CuZn2(AsO4)2 (P-1): calculated and measured properties

Volume
- calculated, r2SCAN+U: 11.99 Å³/atom
- calculated, GGA-PBE: 12.71 Å³/atom
- calculated, MACE-MPA-0 (machine-learned potential): 12.83 Å³/atom
- calculated, r²SCAN: 11.99 Å³/atom
- calculated, GGA-PBEsol: 12.04 Å³/atom
- calculated, HSE: 12.23 Å³/atom
- calculated, PET-OMat-S+D3(BJ) (machine-learned potential): 12.23 Å³/atom
- experiment: 12.06 Å³/atom (diffraction)
- experiment: 12.04 Å³/atom (diffraction)

Density
- calculated, GGA-PBE: 4.75 g/cm³
- calculated, r²SCAN: 5.03 g/cm³
- calculated, GGA-PBEsol: 4.979 g/cm³
- calculated, r2SCAN+U: 5.03 g/cm³
- calculated, HSE: 4.93 g/cm³
- experiment: 5.23 g/cm³ (stranskiite, printed as specific gravity)